DFT results

1. scheelite LLF: HSE06+D3 incompressibility 94 GPa [experiment: bulk modulus = 85 GPa (tetragonal I4_1/a, Birch-Murnaghan fit to experimental P-V data)]
2. chalcopyrite cadmium germanium arsenide [I-42d]: r2SCAN+rVV10 incompressibility 64 GPa [experiment: bulk modulus = 69.9 GPa (from the measured elastic constants of Hailing et al. 1982)]
3. B1 barium selenide: PBE0 incompressibility 38 GPa [experiment: bulk modulus = 41.5 GPa]
4. strontianite (strontium carbonate): optB88-vdW, Reuss's bound, as under hydrostatic pressure incompressibility 62 GPa [experiment: bulk modulus = 59 GPa (strontianite (aragonite type), single crystal, 298 K, adiabatic, from single-crystal stiffnesses, Brillouin spectroscopy)]
5. Th3P4-type La₃S₄: r2SCAN+D4 incompressibility 82 GPa [experiment: bulk modulus = 74 GPa]
6. hübnerite (manganese(II) tungstate): DFT (PBEsol) incompressibility 135 GPa [experiment: bulk modulus = 131 GPa (single crystal, high-pressure single-crystal diffraction of Macavei and Schulz)]
7. sillenite-type Bi₁₂GeO₂₀: r2SCAN+D3 incompressibility 67 GPa [experiment: bulk modulus = 63 GPa (powder, synchrotron X-ray diffraction under pressure)]
8. corundum-type Ti2O3 [R-3c]: r2SCAN meta-GGA incompressibility 231 GPa [experiment: bulk modulus = 207.6 GPa (adiabatic)]